First-principles data

formula, symmetry, case, method, remark, result, expt.
InLiO, P4/mmm, "+1.6% biaxial strain in the (110) plane, other dimensions held", PET-MAD-S 1.6 (machine-learned potential), -, elastic strain energy 6.445 meV/atom; average in-plane stress (σ_xx + σ_yy)/2 (tensile > 0) 4.417 GPa, -
HfTi3Si4, Pm, (001) plane strained biaxially by -1%, r2SCAN, -, density of states N(E) averaged over approximately E_F ± 0.2 eV 0.258 states/eV per atom, -
TiTaGe2Si2, F222, +4.5% [010]/[001] shear strain, PBE+SOC, -, theoretical bandgap energy 0.00 eV, -
WMoO6, P21, (001) plane strained biaxially by -3%, PBEsol, doubtful, hole conductivity effective mass (directional harmonic mean) 1.629 m_e, -
Al2Nb, P6/mmm, -, PBE, doubtful: it includes the strain energy of another functional's geometry, formation energy -0.23 eV per atom, -
Hf4VN5, R-3m, using the Ti4VN5 cell parameters, PBEsol, -, theoretical bandgap energy 0.00 eV, -
Ti5W3C4, R3m, (0001) plane strained biaxially by +1%, PBEsol, -, volume 12.7 Å³/atom, -
Tl3AsS3, R3m, external pressure of 1.5 GPa, PBEsol, -, unit-cell edge length a 9.291 angstrom; lattice constant c 6.846 angstrom; volumetric mass density 7.633 g cm⁻³; avg. NN distance r_NN 2.575 angstrom; smallest first-neighbour distance of thallium 2.988 angstrom; maximum first-shell bond length around thallium 2.990 angstrom, "Tl3AsS3 (R3m) at ambient pressure: a = 9.571, c = 6.989 Å (single crystal, single-crystal diffraction); Tl3AsS3 (ellisite, R3m) at ambient pressure: density 7.1 g/cm³ (synthetic)"
Li2SrNb2O7, I4/mmm, -, vdW-DF-C09, -, hole conductivity effective mass (directional harmonic mean) 1.579 m_e, -
ZrWSe2Te2, P3m1, -, PBE+D3(BJ), -, density of states N(E) averaged over approximately E_F ± 0.2 eV 0.454 states/eV per atom, -
Ba2ZrTiO6, P4/mmm, at 16 GPa, HSE06, -, theoretical minimum direct band gap 3.987 eV, -
LuY2O4Cl, P4/mmm, -, SevenNet-0 (machine-learned potential), -, lowest zone-center optical phonon frequency (negative if imaginary) -66.18 cm-1, -
SiGe, P21/m, -, PBE, -, unit-cell edge length a 5.599 angstrom; lattice constant b 3.973 angstrom; lattice constant c 7.944 angstrom; volumetric mass density 3.785 g cm⁻³; avg. NN distance r_NN 2.398 angstrom; β (conventional cell) 90.07 °, -
WMo2N3, P63/mmc, -, PET-MAD-S 1.6 (machine-learned potential), -, polycrystalline shear modulus in the Voigt-Reuss-Hill approximation 175.7 GPa; Young's modulus E in the Hill approximation 443.1 GPa; configurational energy (P-3m1 ordering taken as zero) -0.593 meV/atom, -
Bi2Te3, R-3m, -, r2SCAN+rVV10, -, theoretical bandgap energy 0.46 eV, band gap 0.15 eV (0 K)
Zr2Cr2WRe, C2/m, on the lattice of Zr2V2WRe, PBE, -, density of states N(E) averaged over approximately E_F ± 0.2 eV 0.616 states/eV per atom, -